Calculated properties

Q: What does r2SCAN+rVV10 give for SnNaCsO₃ [Cmcm, orthorhombic]?
A: The compression modulus is 63 GPa.

Task: estimate the r²SCAN result for Au₃Tm [Pmmn, orthorhombic].
Answer: crystallographic density Dx 16.45 g/cm^3, energy relative to the most stable decomposition products -15 meV per atom and density of states at the Fermi energy 0.32 per eV per atom

Q: What does r²SCAN give for AcTh2P2 [I41/amd]?
A: The formation energy is -1.22 eV atom⁻¹.

Q: What does r²SCAN give for VTh₂S₅ [Pbam, orthorhombic] (remark: the magnetic order is undecided)?
A: The net magnetization is 0.00 Bohr magnetons per atom.

Task: estimate the r²SCAN result for AlNaK₂P₂ [Ibam, orthorhombic].
Answer: net magnetization 0.00 Bohr magnetons per atom

Q: What does r²SCAN give for Gd2FeIr3Si4 [P-4m2]?
A: The max. atomic moment is 7.09 μ_B, the magnetisation μ0M is 0.00 T, the abs((N_↑ − N_↓)/(N_↑ + N_↓)) at EF is 0.0 % and the energy of the lowest non-ferromagnetic order relative to the ferromagnetic state is -15 meV per magnetic atom.

Task: estimate the HSE result for Bi₂MgCaCs₂ [Ibam, orthorhombic].
Answer: calculated band-gap energy 1.41 eV

Q: What does r2SCAN+U+rVV10 give for PdFeOCl₃ [C2/m, monoclinic]?
A: The net magnetization is 0.00 Bohr magnetons per atom.

Q: What does r²SCAN give for Th₂CaS₄ [I4̄2d, tetragonal]?
A: The cell volume per atom is 22.2 A^3/atom.

Task: estimate the r²SCAN result for CsRuP₂O₈ [P3̄, trigonal].
Answer: crystallographic density Dx 3.78 g/cm^3, energy relative to the most stable decomposition products -12 meV per atom and cohesive energy Ec 5.04 eV atom⁻¹

Q: What does r²SCAN give for W₅Ta₄Na₂H₁₀ [I4/mmm, tetragonal]?
A: The net magnetization is 0.00 Bohr magnetons per atom.

Task: estimate the HSE result for PdI₂Br [C2/m, monoclinic].
Answer: calculated band-gap energy 0.34 eV

Q: What does r2SCAN linear response give for Cu3Ge4ReO12 [R-3] (transition: Curie)?
A: The Weiss constant θ from linear-response Jij is -309 K and the magnon band width W_mag (linear-response method) is 165 meV.

Task: estimate the r²SCAN result for ZnNa₂Se₂ [Ibam, orthorhombic].
Answer: compression modulus 30 GPa

Q: What does r2SCAN+rVV10 give for TiMn₂S₆ [P3̄m1, trigonal] (remark: the magnetic order is undecided)?
A: The max. atomic moment is 3.02 μ_B, the magnetisation μ0M is 0.42 T and the energy of the lowest non-ferromagnetic order relative to the ferromagnetic state is 0.0 meV per magnetic atom.

Q: What does r²SCAN give for LaSc(BO3)2 [R-3]?
A: The cell volume per atom is 11.8 A^3/atom.

Task: estimate the r2SCAN+U result for MnSrCl₆ [R3, rhombohedral].
Answer: cell volume per atom 26.3 A^3/atom

Task: estimate the r2SCAN+rVV10 result for ordered Rb₀.₅Na₀.₅SbO₃ [C2/m, monoclinic].
Answer: calculated band-gap energy 3.48 eV

In experiments on SbICl8 (P41), the volume is 29.48 Å³/atom (diffraction).
Task: estimate the optB86b-vdW result for SbICl₈ [Cm, monoclinic].
Answer: cell volume per atom 31.2 A^3/atom

Q: What does r2SCAN+U give for Co2Al3F15 [P2/m]?
A: The calculated minimum direct energy gap is 2.31 eV.

Measurements on BaO (Fm-3m) find a formation enthalpy of -558.2 kJ/mol (298 K).
Task: estimate the GGA-PBE result for barium monoxide [P6₃/mmc, hexagonal].
Answer: formation energy -2.45 eV atom⁻¹

Q: What does r2SCAN+rVV10 give for TlScTe2 [R-3m]?
A: The crystallographic density Dx is 6.70 g/cm^3 and the energy relative to the most stable decomposition products is -59 meV per atom.

Q: What does GGA-PBE give for Mn₃CuKS₄ [Ima2, orthorhombic]?
A: The formation energy is -0.73 eV atom⁻¹.

Task: estimate the DD-r2SCANH with spin-orbit coupling result for cesium hexachloroplumbate(IV) [Fm3̄m, cubic].
Answer: DD-r2SCANH minimum direct gap minus fundamental gap 0.00 eV

Q: What does r²SCAN give for LiGd4RhSi4 [P21/m]?
A: The max. atomic moment is 7.26 μ_B, the magnetisation μ0M is 0.00 T, the abs((N_↑ − N_↓)/(N_↑ + N_↓)) at EF is 0.0 % and the energy of the lowest non-ferromagnetic order relative to the ferromagnetic state is -1 meV per magnetic atom.

Task: estimate the r2SCAN+U+rVV10 result for YMO [P2₁/c, monoclinic].
Answer: formation energy -2.97 eV atom⁻¹

Q: What does r2SCAN+rVV10 give for Sn₂Pt₃CoSe₁₂ [C2/m, monoclinic] (spin polarization neglected)?
A: The formation energy is -0.41 eV atom⁻¹.

Q: What does r²SCAN give for molybdenum trichloride [Pmmn, orthorhombic]?
A: The calculated minimum direct energy gap is 2.02 eV.

Task: estimate the GGA-PBE result for TiSe [Pnma].
Answer: modulus of rigidity (G) 62 GPa and Young modulus 156 GPa

Task: estimate the HSE result for CsCdSb [I41md].
Answer: calculated band-gap energy 0.00 eV

Task: estimate the GGA-PBE result for Ta2MoB2 [P4/mbm].
Answer: cell volume per atom 12.2 A^3/atom

Q: What does r²SCAN give for NiTa₂Si₂ [Immm, orthorhombic]?
A: The formation energy is -0.70 eV atom⁻¹.